DFT results

crystal & symmetry & theory & result & experimental value \\
\hline
magnesium tantalum nitride (Mg$_{2}$TaN$_{3}$) & Cmc2$_{1}$, No. 36 & r2SCAN & mean atomic volume 13.2 A^3/atom & - \\
1T-rhodium ditelluride & - & r²SCAN+rVV10, for the best-conducting or the mean polarisation & first plasmon energy E$_{p}$ (best-conducting or mean polarisation) 19.30 eV & - \\
Lu2AgCuTe4 & Cm & r²SCAN, of the electrons alone, at long wavelengths & birefringence magnitude 0.141; n 3.151 & - \\
LaBi2Te & Cmcm & rev-vdW-DF2 & ΔE$_{f}$ -0.80 eV/atom & - \\
hexagonal Ag2O & P-3m1 & r2SCAN & mean atomic volume 14.2 A^3/atom & Ag2O (Pn-3m): volume = 17.50 Å³/atom (diffraction) \\
LiCuO & I4/mmm & rev-vdW-DF2 & volumetric mass density 4.18 g/cm3; formation energy with respect to competing phases -35 meV/atom & - \\
ferruccite (sodium tetrafluoroborate) & - & HSE06 & net magnetic moment μ 0.00 μ_B/atom & - \\
magnesium manganese arsenide (MgMn$_{2}$As$_{2}$) & P$\bar{3}$m1, No. 164 & r²SCAN+rVV10 & volumetric mass density 4.90 g/cm3; formation energy with respect to competing phases -10 meV/atom; cohesive energy of the solid 3.52 eV/atom & - \\
MgNbC$_{2}$O$_{5}$ & C2/m, No. 12 & r²SCAN+rVV10 & minimum optical vibrational frequency 81 cm^-1; maximum zone-center phonon frequency with LO-TO splitting 1838 cm^-1; summed width of the hyperbolic frequency windows 657 cm^-1; lowest IR-active phonon frequency 81 cm^-1 & - \\
PbWO4 & P2/c & HSE06 & calculated E$_{g}$ 3.80 eV & PbWO4 (scheelite, I41/a): band gap = 3.9 eV \\
K$_{2}$Ca$_{4}$USi$_{4}$O$_{16}$ & P$\bar{1}$, No. 2 & r²SCAN, of the electrons alone, at long wavelengths & n 1.690; birefringence magnitude 0.057 & - \\
ordered Hf$_{0.5}$Zr$_{0.5}$N & R$\bar{3}$m, No. 166 & PBEsol & ΔE$_{f}$ -1.91 eV/atom & - \\